Simulation summary

1. Sr3Lu4O9 (R32, rhombohedral): r²SCAN+rVV10 V/N 15 Å³/atom
2. Tc2Fe3Ga3 (Immm, orthorhombic): r²SCAN V/N 13 Å³/atom
3. FeCo3Ni3 (R3, rhombohedral), double counting: fixed, bands: r2scan, kelvin: 600, wavelength: 5000: r²SCAN+DMFT at 600 K with a fixed double counting, paramagnetic, from the conductivity under 0.5 eV ħω_p (DMFT, σ(ω) integrated from 0 to 0.5 eV) 6.02 eV
4. As4Te3S3 (P2_1/m, monoclinic): r²SCAN+rVV10 net magnetic moment μ 0.0 μB per atom
5. Mg2NiTa2O8 (C2/m, monoclinic), temperature: 300, grain: 50: Boltzmann equation in r²SCAN (remark: without scattering by spins) directionally averaged lattice thermal conductivity κL at 300 K from the r2SCAN phonon BTE 10.63 W m-1 K-1, lowest directional κL at 300 K (r2SCAN, phonon BTE) 3.95 W m-1 K-1, r2SCAN Boltzmann-transport lattice thermal conductivity anisotropy (highest/lowest direction) at 300 K 4.65, r2SCAN orientationally averaged lattice thermal conductivity κ_lat for 50 nm grains at 300 K 5.6 W m-1 K-1
6. La4Cu (I4/m), (121) surface: r²SCAN specific surface energy 0.8 J/m²
7. Y4Zr3O12 (P-1, triclinic): Boltzmann equation in the hybrid HSE06 κC/(κP + κC) at 300 K (phonon BTE, HSE06) 9.50 %, lattice thermal conductivity anisotropy κ_max/κ_min at 300 K (HSE06) 1.34, κL along the lowest-κL direction (HSE06, 300 K) 5.34 W m-1 K-1, mean phonon Γ/ω (HSE06, 300 K) 2.2 %, average κL at 300 K (HSE06, BTE) 6.21 W m-1 K-1
8. La4GeP2 (Cmcm, orthorhombic): r²SCAN mean imaginary relative permittivity ε″ due to interband transitions in the 800–2500 nm range 12.5, mean absorption cross section per unit volume of a small sphere in water at wavelengths from 700 to 1350 nm 6.5 μm² per μm³, mean absorption cross section per unit volume of a small sphere in water at wavelengths from 400 to 700 nm 13.1 μm² per μm³
9. TaGe2 (P6222), (10-11) surface: GGA-PBEsol work function 4.5 eV
10. BiGaTeO6 (P-31c): r²SCAN, of the electrons alone, at long wavelengths birefringence 0.011, RI 2.158
11. Ni3InSnSe2 (R-3m, rhombohedral): r²SCAN+rVV10 formation enthalpy -0.3 eV per atom
12. Tl2MgSnTe4 (I-42m, tetragonal): r²SCAN+rVV10 with independent particles and HSE06's gap, at long wavelengths zero-frequency birefringence at the independent-particle level 0.087, long-wavelength refractive index (IPA) 3.26
13. NbPt2 (Immm), (013) surface: GGA-PBEsol specific surface energy 2.5 J/m²
14. Ta5B6 (Cmmm, orthorhombic): r²SCAN+rVV10 V/N 11 Å³/atom; vs experiment: volume = 10.61 Å³/atom (diffraction)
15. K2Ni12As7 (P-6): r²SCAN spin polarization of the current (negative for minority spin) 0.00 %, ωp,min over all directions 1.57 eV, free-carrier plasma frequency along the direction where it is highest 3.70 eV, product of bulk resistivity and electron mean free path 20.8 10⁻¹⁶ Ω m², resistivity × electron MFP, best axis 10.4 10⁻¹⁶ Ω m², ρλ figure of merit along the least favorable axis 41.6 10⁻¹⁶ Ω m²
16. alpha-NaFeO2-type SrHfN2 (R-3m): HSEsol net magnetic moment μ 0.0 μB per atom
17. B-Ta2O5: DD-r²SCANH with spin-orbit coupling calculated energy band gap 5.3 eV; vs experiment: Ta2O5 (phase not stated): band gap = 4.0 eV (approximate)
18. TiIrBe2 (Fm-3m, cubic): r²SCAN bulk modulus B0 202 GPa
19. wollastonite-type CaGeO3: HSE06 with spin-orbit coupling calculated energy band gap 5.4 eV
20. DyCoSn (Pnma, orthorhombic): r²SCAN formation enthalpy -0.5 eV per atom
21. HgCd4Se5 (R3m): r²SCAN+rVV10 κph,a (300 K, r2SCAN BTE) 1.45 W m-1 K-1, r2SCAN lattice thermal conductivity κL in the b direction at 300 K from the phonon Boltzmann equation 1.45 W m-1 K-1, κL along c at 300 K (r2SCAN-BTE) 0.80 W m-1 K-1, cutoff MFP giving half of the total lattice thermal conductivity at 300 K by the BTE with the r2SCAN meta-GGA 12.9 nm, directionally averaged lattice thermal conductivity κl at 300 K for a monoisotopic composition (Peierls–Boltzmann equation, r2SCAN) 1.24 W m-1 K-1, four-phonon contribution to the total scattering rate of heat-carrying phonons at 300 K (BTE, r2SCAN) 37.6 %
22. Ga5As3Se3 (Pmm2, orthorhombic): evGW0 calculated energy band gap 1.8 eV; vs experiment: Ga2.5As1.5Se1.5 (alloy, sphalerite, F-43m): band gap = 1.6 eV (conductivity and Hall vs temperature)
23. Hf2S (P6_3/mmc, hexagonal): optB86b-vdW formation enthalpy -1.1 eV per atom
24. Ho3Mg8 (R-3m, rhombohedral): r²SCAN+rVV10 (remark: 4f moments left out) net magnetic moment μ 0.0 μB per atom
25. Ce2NiPtSn2 (Pmc2_1, orthorhombic): r²SCAN formation enthalpy -0.9 eV per atom
26. Hg2SnSiAs4 (I-4, tetragonal): r²SCAN+rVV10 bulk modulus B0 64 GPa
27. BiSb3S6 (Pmn2_1, orthorhombic): r²SCAN+rVV10 calculated density 5.15 g/cc, energy relative to competing phases 5 meV per atom, cohesion energy 3.29 eV per atom
28. TlSc4N3 (P6_3/mmc, hexagonal): Ziman's formula (on r²SCAN's electron-phonon coupling, with PBEsol's spin-orbit correction) temperature coefficient of the phonon-limited resistivity at 300 K 0.430 % per K
29. Sr2ZnSbP (Cmc2_1, orthorhombic): r²SCAN formation enthalpy -1.1 eV per atom
30. Be2Sn2AsP3 (C2, monoclinic): r²SCAN+rVV10 rigidity modulus 53 GPa, Young modulus 130 GPa
31. Ta3NbC4 (Cmmm): r²SCAN, with independent particles film k at 365 nm 1.34, film n at 365 nm 2.71
32. ScMoO2 (C2/c, monoclinic): Boltzmann equation in r²SCAN+U (remark: without scattering by spins) ratio of maximum to minimum directional lattice thermal conductivity at 300 K from the Boltzmann transport equation with r2SCAN+U 1.38, smallest principal value of the lattice thermal conductivity tensor at 300 K from the Boltzmann transport equation with r²SCAN+U 20.27 W m-1 K-1, κl,avg at T = 300 K from r²SCAN+U 23.2 W m-1 K-1